Q: What does PBEsol give for ZrGaAl in P4/nmm?
A: The formation enthalpy is -0.55 eV atom⁻¹.

Task: estimate the PET-OMat-S (machine-learned potential) result for La₃Al₂ in Immm.
Answer: cell volume per atom 29.4 A^3/atom

Task: estimate the PET-MAD-S 1.6 (machine-learned potential) result for hexagonal ZrO (ε_[11̄00] = +0.8%, uniaxial).
Answer: lowest zone-centre optic mode frequency (negative when imaginary) 197.4 1/cm

Experiment gives unstrained Cs2NaFeCl6 (Fm-3m) an ordered moment of 3.4 μB (for Fe, 1.5 K, neutron powder diffraction).
Q: What does HSE06 give for Cs₂NaFeCl₆ double perovskite in Fm3̄m (sheared by +1.5% between the [001] and [110] axes)?
A: The highest spin magnetic moment among all atomic sites is 4.197 μB, the elastic strain energy is 0.236 meV/atom and the shear stress τ is 0.177 GPa.